orthorhombic Rh5Ir5Mn2 (Pmma, no. 51) (2/2 superlattice) was studied in MACE-MPA-0 (machine-learned potential), where its mean atomic volume equals 14.1 Å^3/atom.

hexagonal AlScSb2 (P63mc, no. 186) was studied in SevenNet-0 (machine-learned potential), where its mean atomic volume equals 28.0 Å^3/atom.

tetragonal ordered ZnS0.25Se0.75 (I-42m, no. 121) was studied in r2SCAN, where its mean atomic volume equals 21.9 Å^3/atom.

Within PET-MAD-S 1.6 (machine-learned potential), tetragonal Sc2SeSF2 (P4mm, no. 99) (1/1 superlattice) is found to have a mean atomic volume of 14.5 Å^3/atom.

Within r2SCAN, Hf2C (P-3m1) is found to have a mean atomic volume of 16.4 Å^3/atom.

Within HSE06+D3, trigonal InGaSeS (P3m1, no. 156) is found to have a mean atomic volume of 26.0 Å^3/atom.

tetragonal SnInCu6 (P4/mmm, no. 123) (1/1 superlattice) was studied in PET-OMAD-S (machine-learned potential), where its mean atomic volume equals 13.7 Å^3/atom.

Within r2SCAN, monoclinic Mg4HgCdS2Te3Se (Cm, no. 8) (1/1 superlattice) is found to have a mean atomic volume of 29.2 Å^3/atom.

SrCaAgMg (P-1) (2 + 2 superlattice) was studied in r2SCAN+D3(BJ), where its mean atomic volume equals 31.9 Å^3/atom.

In2AlGaN2As2 (Pm) (1 + 1 superlattice) was studied in PET-MAD-S 1.6 (machine-learned potential), where its mean atomic volume equals 18.9 Å^3/atom.

As measured, Ga2Ir (Cmcm) has a volume of 15.32 Å³/atom (diffraction). monoclinic Ga2Ir (C2/m, no. 12) was studied in r2SCAN, where its mean atomic volume equals 15.4 Å^3/atom.

Within PET-OMat-S (machine-learned potential), tetragonal Al2CrMnV4 (P-4m2, no. 115) (1/1 superlattice) is found to have a mean atomic volume of 13.1 Å^3/atom.

Within PBEsol, tetragonal Ag2Zn2FeHf (P-4m2, no. 115) (2/2 superlattice) is found to have a mean atomic volume of 15.7 Å^3/atom.

Within r2SCAN, orthorhombic GaAlAg2Pd4 (Pmmm, no. 47) (1/1 superlattice) is found to have a mean atomic volume of 15.1 Å^3/atom.

Within PBEsol, trigonal CdAgNaSeS (P3m1, no. 156) (2/2 superlattice) is found to have a mean atomic volume of 22.3 Å^3/atom.

Within r2SCAN, monoclinic Sn8AuPd (P2/c, no. 13) (2/2 superlattice) is found to have a mean atomic volume of 24.8 Å^3/atom.

Within HSE06, rhombohedral Ni3RuTaTi (R3m, no. 160) is found to have a mean atomic volume of 13.1 Å^3/atom.

orthorhombic InHf4 (Immm, no. 71) was studied in PET-OMat-S (machine-learned potential), where its mean atomic volume equals 22.3 Å^3/atom.

monoclinic W4BC (P2/c, no. 13) (1/1 superlattice) was studied in PET-MAD-S 1.6 (machine-learned potential), where its mean atomic volume equals 12.7 Å^3/atom.

Within PBEsol, VSb (P6/mmm) is found to have a mean atomic volume of 18.9 Å^3/atom.

Measurements on AlAgO2 (P63/mmc) find a volume of 11.09 Å³/atom (diffraction). 2H delafossite AlAgO2 was studied in OFR2, where its mean atomic volume equals 11.0 Å^3/atom.

tetragonal CoLaSiP (P4/nmm, no. 129) was studied in PET-OMat-S (machine-learned potential), where its mean atomic volume equals 18.8 Å^3/atom.

orthorhombic BiAu4In2Sb (Amm2, no. 38) (2/2 superlattice) was studied in r2SCAN, where its mean atomic volume equals 22.4 Å^3/atom.

tetragonal Zn2Au3Ta (P4/mmm, no. 123) was studied in r2SCAN, where its mean atomic volume equals 16.2 Å^3/atom.